Calculated properties

Calculations on HfZrCl8 [P2] (under biaxial strain of +1% in the (100) plane) with PBE+D3(BJ) yield a calculated band gap of 3.59 eV.
Calculations on CaCdBr4 [P2/m] ([001] axis strained uniaxially by -3%) with PBE+D3(BJ) yield an energy relative to the unstrained cell of 2.768 meV/atom and a uniaxial stress, positive in tension of -0.962 GPa.
Calculations on WReTe4 [P-6m2] with optB88-vdW (remark: doubtful: it includes the strain energy of another functional's geometry) yield a formation energy of 0.21 eV/atom.
With WC, we obtain for HfZr3N4 [P-6m2] a density of states within about 0.4 eV of the Fermi level of 0.272 states/eV per atom.
Calculations on SiGe [Pmm2] (+2.4% (001) biaxial strain, out-of-plane dimension fixed) with PBE+SOC yield a calculated smallest direct gap of 0.495 eV.
With PW91, we obtain for an ultrathin sheet of SnGaSbTe4 a calculated band gap of 0.00 eV.
With PBEsol, we obtain for ZrO2 [P42/nmc] (-0.8% uniaxial strain along [100]) (remark: without LO-TO splitting) a highest zone-center phonon frequency of 643 cm-1. Experiment gives unstrained ZrO2 (tetragonal, P42/nmc) a highest zone-centre phonon of 648 cm⁻¹ (powder, Raman spectroscopy).
With MACE-MPA-0 (machine-learned potential), we obtain for VCo2Si6 [P-3m1] (remark: without LO-TO splitting) a highest zone-center phonon frequency of 370 cm-1.
With revPBE, we obtain for rock-salt LaAs [Fm-3m] (under biaxial strain of -3% in the (001) plane) an energy relative to the unstrained cell of 30.70 meV/atom and a mean in-plane stress, positive in tension of -5.898 GPa.
With r2SCAN, we obtain for VRuO4 [Cmmm] ([001] axis strained uniaxially by +2.4%) a density of states at the Fermi level of 0.684 states/eV per atom.
Calculations on SnGeO4 [Cmmm] ([100] axis strained uniaxially by +4.5%) with PBEsol (remark: without LO-TO splitting) yield a highest zone-center phonon frequency of 748 cm-1.
With PET-MAD-S 1.6 (machine-learned potential), we obtain for VN [P-6m2] (with the lattice vectors of NbN) a lowest optical phonon at the zone centre (negative if imaginary) of 183.6 cm⁻¹.
With vdW-DF-cx, we obtain for an ultrathin sheet of Mg2FeO6 (remark: doubtful: the run may have ended in a false, metastable or unconverged electronic or spin state) a density of states within about 0.2 eV of the Fermi level of 1.444 states/eV per atom, a spin polarisation near the Fermi level of 3.54 % and a largest spin moment on one atom of 2.226 μB.
Calculations on ZrTiO4 [I-4m2] (under biaxial strain of -0.8% in the (001) plane) with rigid-ion Morse (force field) yield a volume of 12.8 Å³/atom.
Calculations on an ultrathin sheet of W2Se3Te (uniaxial strain of +0.75% in the sheet plane, transverse to the shortest primitive vector) with PBE (remark: doubtful: the k-points may have missed a band edge, or a crossing of bands) yield a hole mass (harmonic mean over directions) of 0.463 m_e.
Calculations on CuGaTi2S6 [P4/mmm] with r2SCAN (remark: doubtful: it includes the strain energy of another functional's geometry) yield a formation energy of -0.45 eV/atom.
Calculations on AlNbO4 [Cmmm] (+2.4% (010) biaxial strain, out-of-plane dimension fixed) with PBE yield a mean distance to the nearest neighbour of 1.994 Å, a shortest distance from O to its first shell of neighbours of 1.986 Å and a longest distance from O to its first shell of neighbours of 2.017 Å.
With PBE, we obtain for GaAl3N4 [Pmc21] (Pmc21-ordered, unlike-pair fraction 42%) a formation energy of -1.17 eV/atom.
Calculations on ZrSiO4 [F-43m] with PBEsol yield a volume of 23.4 Å³/atom. Measurements on ZrSiO4 (I41/amd) find a volume of 10.94 Å³/atom (diffraction).
With PBEsol, we obtain for Sn2SeTe [Cm] ([001] axis strained uniaxially by -0.75%) a volume of 28.5 Å³/atom.
With PBE0@PBE, we obtain for a sheet of PbSnO2 (+0.8% biaxial strain in its plane) a calculated smallest direct gap of 4.089 eV.
With LDA, we obtain for NiPdGe2 [Pmn21] a volume of 14.3 Å³/atom.
Calculations on Sn3Si5 [C2/c] with PBEsol yield a mean electron effective mass of 0.24 m_e.
With r²SCAN+D4, we obtain for wurtzite InAs (under biaxial strain of -1% in the (11-20) plane) a calculated smallest direct gap of 0.220 eV. In the lab, InAs (wurtzite, P63mc) shows a band gap of 0.48 eV (nanostructure, 10 K, polarized photocurrent spectroscopy).
With HSE06@PBE, we obtain for Li2TaNbO6 [R3] (under biaxial strain of +1.5% in the (11-20) plane) a calculated band gap of 5.36 eV.
With GFN1-xTB (tight binding), we obtain for CuPt-ordered In2PAs ([0001] axis strained uniaxially by +0.5%) (remark: without LO-TO splitting) a highest zone-center phonon frequency of 326 cm-1.
With PBE, we obtain for Hg4GeS6 [Cc] (under biaxial strain of -0.75% in the (001) plane) an energy relative to the unstrained cell of 0.657 meV/atom and a mean in-plane stress, positive in tension of -0.469 GPa.
With PBEsol, we obtain for Fe5B2P [I4/mcm] (under biaxial strain of +3% in the (001) plane) a strain normal to the (001) plane of -3.356 %.
Calculations on SnCdSeTe [Pm] with rVV10 yield a density of 6.147 g/cm³, a mean distance to the nearest neighbour of 2.903 Å, a lattice constant a of 4.460 Å, a lattice constant b of 4.401 Å, a lattice constant c of 12.05 Å and a β of the conventional cell of 90.11 °.
With PBE+D3(BJ), we obtain for CdHgSeTe [P3m1] (remark: doubtful) a shear modulus (Hill average) of 8.19 GPa, a Young's modulus (Hill average) of 23.21 GPa, an elastic constant C11 of 57.52 GPa, an elastic constant C12 of 44.71 GPa, an elastic constant C13 of 34.53 GPa and an elastic constant C33 of 73.09 GPa.
Calculations on an ultrathin sheet of GeS with HSE06@PBE yield a calculated smallest direct gap of 1.974 eV.
Calculations on antiperovskite Mn3GaC with LDA yield a density of states within about 0.2 eV of the Fermi level of 0.790 states/eV per atom, a spin polarisation near the Fermi level of -39.51 % and a largest spin moment on one atom of 1.478 μB. Experiment gives it an ordered moment of 1.54 μB (powder, for Mn, 150 K, neutron diffraction).